Computed values

## LiRh2Ga3 (#164)
PBEsol results
bulk modulus: 152 GPa

## Mg4GeSe5 (#87)
r2SCAN+rVV10 results
bulk modulus: 67 GPa

## WMoC2 (#187)
r²SCAN results
bulk modulus: 384 GPa
experiment: Mo0.5W0.5C (alloy, P-6m2): bulk modulus = 399.9 GPa (in situ high-pressure XRD)

## InGa3O6 (R-3)
r²SCAN results
bulk modulus: 216 GPa

## Ba4Bi2Te (#122)
r2SCAN+rVV10 results
bulk modulus: 29 GPa

## orthorhombic lanthanum chromite
r2SCAN+U results
bulk modulus: 185 GPa
experiment: bulk modulus = 188 GPa (high-pressure neutron powder diffraction at room temperature)

## Ac2Te3S2 (#63)
r²SCAN results
bulk modulus: 41 GPa

## SiPS (#62)
r²SCAN results
bulk modulus: 39 GPa

## iron(II) oxide (#12)
r²SCAN results
bulk modulus: 166 GPa
experiment: FeO (Fm-3m): bulk modulus = 154 GPa (298 K, isothermal)

## KTl3Cu4O4 (C2)
r2SCAN+U results
bulk modulus: 28 GPa

## Cu2CdPtO4 (#65)
r2SCAN+U results
bulk modulus: 160 GPa

## LuCu2InTe4 (I-4)
r²SCAN results
bulk modulus: 48 GPa

## aluminum antimonide (#8)
r2SCAN+rVV10 results
bulk modulus: 52 GPa
experiment: AlSb (F-43m): bulk modulus = 56 GPa

## CrP (P-6m2)
r²SCAN results
bulk modulus: 210 GPa

## CaMg3Cu20CdZn15 (#160)
r²SCAN results
bulk modulus: 112 GPa

## half-Heusler ZrCoSb
r²SCAN results
bulk modulus: 146 GPa
experiment: bulk modulus = 135 GPa

## Li2MgZnTi12N16 (#123)
r²SCAN results
bulk modulus: 270 GPa

## TaWC (#157)
r²SCAN results
bulk modulus: 319 GPa

## AgNbO3 (R3c)
r²SCAN results
bulk modulus: 146 GPa

## potassium dithioferrate (#15)
r²SCAN results
bulk modulus: 31 GPa

## Sc2InP (P63/mmc)
r²SCAN results
bulk modulus: 73 GPa

## Tb2Sc3S7 (#12)
r²SCAN results
bulk modulus: 90 GPa

## Cs2TlP7 (#9)
r2SCAN+rVV10 results
bulk modulus: 12 GPa

## GaAl4As5 (#156)
r2SCAN+rVV10 results
bulk modulus: 77 GPa

## GaAl3N4 (P-43m)
r²SCAN results
bulk modulus: 207 GPa

## YMg3As3 (#148)
r²SCAN results
bulk modulus: 59 GPa

## Zn2GaAsS2 (#36)
r²SCAN results
bulk modulus: 73 GPa

## LiBrO3 (#62)
r²SCAN results
bulk modulus: 41 GPa

## Mg13Se7S6 (R-3m)
r²SCAN results
bulk modulus: 72 GPa

## BaMg2Te3 (#63)
r²SCAN results
bulk modulus: 32 GPa

## ThIrH (#187)
r²SCAN results
bulk modulus: 120 GPa

## fluorite hafnium oxide
r²SCAN results
bulk modulus: 271 GPa
experiment: HfO2 (PbCl2 type, Pnma): bulk modulus = 340 GPa